{"compound": "Na7Cu2Ag2TlAs4", "space_group": "Cm", "method": "r2SCAN+rVV10", "cell volume per atom [Å3/atom]": 22}
{"compound": "trigonal Hf₄Ge₂N₃", "space_group": "No. 164", "method": "DFT (r2SCAN)", "cell volume per atom [Å3/atom]": 14}
{"compound": "rhombohedral ReSb₅O₁₂(SO₄)₄", "space_group": "No. 146", "method": "r2SCAN+rVV10", "cell volume per atom [Å3/atom]": 12}
{"compound": "orthorhombic Cs₂SnO₃", "space_group": "No. 36", "method": "hybrid DFT (HSE06)", "cell volume per atom [Å3/atom]": 26}
{"compound": "orthorhombic Zn₃Ga₄Al₃Ge₃N₁₃", "space_group": "No. 20", "method": "DFT (r2SCAN)", "cell volume per atom [Å3/atom]": 11}
{"compound": "trigonal Si₃As", "space_group": "No. 164", "method": "r2SCAN+rVV10", "cell volume per atom [Å3/atom]": 22}
{"compound": "GdAg15Al7[BO3(OH)](BO4)7", "space_group": "P1", "method": "DFT (r2SCAN)", "cell volume per atom [Å3/atom]": 11}
{"compound": "ferrous pseudobrookite (FeTi₂O₅)", "method": "DFT (r2SCAN)", "cell volume per atom [Å3/atom]": 11, "experiment": "volume 11.62 Å³/atom (diffraction)"}
{"compound": "KMn3Sb4", "space_group": "P-3m1", "method": "DFT (r2SCAN)", "cell volume per atom [Å3/atom]": 26}
{"compound": "triclinic W₄Te₁₁SeO₄₈", "space_group": "No. 2", "method": "r2SCANh", "cell volume per atom [Å3/atom]": 12}
{"compound": "Y3NiSi3", "space_group": "C2/m", "method": "DFT (r2SCAN)", "cell volume per atom [Å3/atom]": 20}
{"compound": "triclinic K₈Sr₈BiV₇O₃₂", "space_group": "No. 1", "method": "DFT (r2SCAN)", "cell volume per atom [Å3/atom]": 16}
{"compound": "tetragonal HfZnAs₂", "space_group": "No. 122", "method": "r2SCAN+rVV10", "cell volume per atom [Å3/atom]": 25}
{"compound": "orthorhombic ZrBS", "space_group": "No. 63", "method": "r2SCAN+rVV10", "cell volume per atom [Å3/atom]": 14}
{"compound": "low-temperature tetragonal La₂NiO₄", "method": "hybrid DFT (HSE06)", "cell volume per atom [Å3/atom]": 14, "experiment": "volume 13.51 Å³/atom (diffraction)"}
{"compound": "SrAgCuSiSe4", "space_group": "I-4", "method": "HSE06+D3", "cell volume per atom [Å3/atom]": 23}
{"compound": "monoclinic Na₂FeS₃", "space_group": "No. 4", "method": "DFT (r2SCAN)", "cell volume per atom [Å3/atom]": 22}
{"compound": "cubic Sr₃S₂F₂", "space_group": "No. 199", "method": "DFT (r2SCAN)", "cell volume per atom [Å3/atom]": 26}
{"compound": "CuRh2O4", "space_group": "I41/amd", "method": "DFT (r2SCAN)", "cell volume per atom [Å3/atom]": 11, "experiment": "volume 10.76 Å³/atom (295 K, diffraction)"}
{"compound": "RbSc15O4", "space_group": "P-3m1", "method": "DFT (r2SCAN)", "cell volume per atom [Å3/atom]": 20}
{"compound": "cubic Zr₈Co₇Bi₈", "space_group": "No. 216", "method": "DFT (r2SCAN)", "cell volume per atom [Å3/atom]": 20}
{"compound": "monoclinic KLiGe₂O₅", "space_group": "No. 14", "method": "hybrid DFT (HSE06)", "cell volume per atom [Å3/atom]": 15}
{"compound": "monoclinic AlNbO₃", "space_group": "No. 8", "method": "DFT (r2SCAN)", "cell volume per atom [Å3/atom]": 11}
{"compound": "Ni8Zn3GeSi12", "space_group": "F-43m", "method": "DFT (r2SCAN)", "cell volume per atom [Å3/atom]": 13}
{"compound": "ThZr2N4", "space_group": "Cmcm", "method": "DFT (r2SCAN)", "cell volume per atom [Å3/atom]": 14}
{"compound": "PbSO3F4", "space_group": "P213", "method": "DFT (r2SCAN)", "cell volume per atom [Å3/atom]": 15}
{"compound": "Ba4Sc14Zr7C14", "space_group": "P-3", "method": "DFT (r2SCAN)", "cell volume per atom [Å3/atom]": 21}
{"compound": "tetragonal SrAgTeF", "space_group": "No. 129", "method": "r2SCAN+rVV10", "cell volume per atom [Å3/atom]": 22}
{"compound": "monoclinic B₁₁C₁₂N₉", "space_group": "No. 6", "method": "DFT (r2SCAN)", "cell volume per atom [Å3/atom]": 9}
{"compound": "monoclinic Pt₂P₈IF₂₃", "space_group": "No. 8", "method": "HSE06+D3", "cell volume per atom [Å3/atom]": 18}
{"compound": "monoclinic GdSc₁₅O₂₄", "space_group": "No. 5", "method": "DFT (r2SCAN)", "cell volume per atom [Å3/atom]": 12}
{"compound": "triclinic Ti₄Sb₇Se₁₇", "space_group": "No. 1", "method": "r2SCAN+D4", "cell volume per atom [Å3/atom]": 28}